DFT results

crystal, symmetry, system, method, remark, result, measured
indium monotelluride, P63/mmc, -, PBE+D3(BJ), -, C33 35.35 GPa; C44 8.83 GPa; Poisson's ratio (Voigt–Reuss–Hill average) 0.265, -
LuScO2Br2, P4mm, -, PBE+D3(BJ), -, C33 31.75 GPa; C44 5.02 GPa; Poisson's ratio (Voigt–Reuss–Hill average) 0.285, -
Sc2PN, P4/mmm, -, PBE, -, C33 263.2 GPa; C44 80.84 GPa; Poisson's ratio (Voigt–Reuss–Hill average) 0.205; polycrystalline longitudinal elastic wave velocity v_l 8.194 km/s; transverse wave speed c_T in a polycrystalline solid 4.989 km/s; elastic Debye temperature θ_D 660.5 K, -
ScNbB4, P6/mmm, -, WC, -, C33 440.9 GPa; C44 246.4 GPa; Poisson's ratio (Voigt–Reuss–Hill average) 0.129; polycrystalline longitudinal elastic wave velocity v_l 10.38 km/s; transverse wave speed c_T in a polycrystalline solid 6.772 km/s; elastic Debye temperature θ_D 1047 K, -
Li2TaVO6, R-3, in the Li2TaAsO6 lattice, PBE, -, C33 289.9 GPa; C44 108.6 GPa, -
ZrMoS4, P-6m2, -, GFN1-xTB (tight binding), doubtful: it relaxed to a cell whose proportions differ from the given one's by over 8%, C33 75.80 GPa; C44 7.32 GPa, -
quartz-type germanium dioxide, -, -, PBEsol, -, C33 103.2 GPa; C44 31.66 GPa, "C33 118 GPa (single crystal, Brillouin scattering), C44 38.6 GPa (single crystal, Brillouin scattering)"
LaH2F, P6/mmm, -, PW91, -, C33 223.6 GPa; C44 4.73 GPa, -
PbAs2Se2Te2, R-3m, -, r2SCAN+rVV10, -, C33 40.28 GPa; C44 21.57 GPa; Poisson's ratio (Voigt–Reuss–Hill average) 0.236, -
paraelectric lithium tantalate, -, -, PBEsol, -, C33 283.6 GPa; C44 113.1 GPa, -
Ge3Si11, R3m, -, PBEsol, -, C33 180.4 GPa; C44 53.83 GPa; Poisson's ratio (Voigt–Reuss–Hill average) 0.214; empirically estimated Vickers hardness 9.049 GPa; polycrystalline longitudinal elastic wave velocity v_l 7.429 km/s; transverse wave speed c_T in a polycrystalline solid 4.481 km/s, -
LaScPb, I4/mmm, -, PBEsol, -, C33 115.9 GPa; C44 12.32 GPa, -